| crystal | symmetry | system | functional | remark | result | lab value |
|---|---|---|---|---|---|---|
| Hf6CN5 | P-3m1 | O substituting for N (site 1 of 3), 1 in 15 | PBEsol | doubtful: it includes the strain energy of another functional's geometry | substitutional energy -0.93 eV | - |
| TiAlGa2O6 | R3 | - | vdW-DF2 | doubtful | electronic DOS in a window of about ±0.4 eV centered on the Fermi energy 0.304 states/eV per atom; near-EF spin polarization 95.26 % | - |
| Hf2ZrS4Te2 | - | neutral Hf vacancy in a sheet, 36-atom cell | PBE | - | E_vac − E_CBM 5.58 eV | - |
| ilmenite-type NbNaO3 | R-3, rhombohedral | - | r²SCAN | - | Hill shear modulus 43.51 GPa; polycrystalline Young's modulus (Hill) 111.9 GPa; stiffness matrix element C11 214.2 GPa; stiffness matrix element C12 104.3 GPa; stiffness matrix element C13 32.58 GPa; stiffness matrix element C33 102.4 GPa | - |
| PtGe2 | Pnnm, orthorhombic | - | PBEsol | - | length of lattice vector a 5.774 Å; lattice parameter b 6.219 Å; lattice constant c 2.913 Å | a = 5.779, b = 6.197, c = 2.914 Å (diffraction, on the paper's own axes) |
| TiTa2NbO8 | Imm2 | (010) surface, 6.9 Å film | MACE-MPA-0 (machine-learned potential) | - | surface formation energy 0.68 J m⁻² | - |
| In3PAsSb | Imm2 | - | PBE | - | atomic volume 30.7 Å^3/atom | - |
| Cd5Se4Te | I-4m2, tetragonal | - | PBE | - | atomic volume 31.0 Å^3/atom | - |
| Ga2AlInAs3Sb | Cm, monoclinic | - | PBEsol | - | density 5.096 g/cm3; mean nearest-neighbor separation 2.501 Å; length of lattice vector a 13.82 Å; lattice parameter b 4.168 Å; lattice constant c 7.207 Å; β (conventional cell) 99.82 ° | - |
| Ti3SrBa2O9 | Pmm2, orthorhombic | neutral Vac(O) (site 5 of 6), cell size N_atoms = 30 | LDA | doubtful: the moment doesn't fit the electron count, so bands are partly filled on this k-mesh | cell spin magnetic moment 1.177 Bohr magnetons; maximum atom-resolved spin moment 0.349 Bohr magnetons | - |
| LaB4C2 | P4/mmm | neutral La vacancy, 28-atom cell | PBEsol | - | electronic DOS in a window of about ±0.4 eV centered on the Fermi energy 0.239 states/eV per atom | - |
| Sb3GaSeS3Te2 | Cm | sheet, 1 layer | HSE06@PBE | - | theoretical min. direct gap 0.959 eV | - |
| In3GaSe3S | Cm | sheet, 1 layer | r2SCAN+D3(BJ) | - | cleavage energy 0.25 J m⁻² | - |
| NbTa2N3 | Pmc21, orthorhombic | neutral B(i), cell size N_atoms = 24 | rSCAN | - | electronic DOS in a window of about ±0.4 eV centered on the Fermi energy 0.221 states/eV per atom | - |
| SnSi2 | P3m1, trigonal | - | PBE | - | length of lattice vector a 4.148 Å; lattice constant c 10.18 Å | - |
| ZnS | - | (110) film, approximately 10 Å thick | LDA | - | E_vac − E_CBM 3.94 eV | - |